Compound; Space group; measured; Method; Calculated band gap [eV]
Na2MgGeTe4; I-4; -; HSE; 1.85
β-ZnP2; -; band gap 1.6 eV (beta, monoclinic, exciton optical spectroscopy); r²SCAN; 0.97